{"formula": "ZrZn5", "sg": "Cmmm", "xc": "PET-OMat-S (machine-learned potential)", "volume [Å³/atom]": 16.2}
{"formula": "MoTiSiGe3", "sg": "C2", "case": "-2.25% biaxial strain in the (010) plane", "xc": "DFT-HSE06", "volume [Å³/atom]": 14.5}
{"formula": "ScAuAg", "sg": "P4/mmm, #123", "xc": "N12", "volume [Å³/atom]": 18.1}
{"formula": "C₃Si₇", "sg": "Imm2, #44", "xc": "DFT-r2SCAN", "volume [Å³/atom]": 14.3}
{"formula": "B₄P₃Sb", "sg": "Amm2, #38", "xc": "PET-MAD-S 1.6+D3(BJ) (machine-learned potential)", "volume [Å³/atom]": 13.0}
{"formula": "Zr₃In₂Zn", "sg": "P4/mmm, #123", "xc": "DFT-r2SCAN", "volume [Å³/atom]": 20.7}
{"formula": "SrMgAg₅", "sg": "I4̄m2, #119", "case": "-0.75% [001] uniaxial strain", "xc": "DFT-HSE06", "volume [Å³/atom]": 21.3}
{"formula": "Sr₂MgAlIn₂", "sg": "Cm, #8", "xc": "AM05", "volume [Å³/atom]": 28.3}
{"formula": "AuSn₂", "sg": "R3̄m, #166", "experimental value": "AuSn2 (Pbca): volume = 23.88 Å³/atom (diffraction)", "xc": "optB88-vdW", "volume [Å³/atom]": 27.2}
{"formula": "Cu3Au-type PdCu₃", "case": "at 3 GPa", "experimental value": "PdCu3 (Pm-3m) at ambient pressure: volume = 12.56 Å³/atom (diffraction)", "xc": "DFT-HSE06", "volume [Å³/atom]": 12.5}
{"formula": "chalcopyrite AgInTe₂", "experimental value": "volume = 33.02 Å³/atom (diffraction)", "xc": "optB88-vdW", "volume [Å³/atom]": 35.0}
{"formula": "V₂Os", "sg": "P3̄m1, #164", "xc": "DFT-HSE06", "volume [Å³/atom]": 13.2}
{"formula": "ZnHfO3", "sg": "R-3", "xc": "SCAN+rVV10", "remark": "doubtful: the cell isn't fully relaxed", "volume [Å³/atom]": 11.3}
{"formula": "Lu₂InSn₃O₆", "sg": "C2/m, #12", "xc": "DFT-HSE06", "volume [Å³/atom]": 16.4}
{"formula": "Au₂ZnGeTe₄", "sg": "I4̄2m, #121", "xc": "DFT-HSE06", "volume [Å³/atom]": 30.1}
{"formula": "Au₂CuSbSe₄", "sg": "I4̄2m, #121", "xc": "BEEF-vdW", "volume [Å³/atom]": 27.1}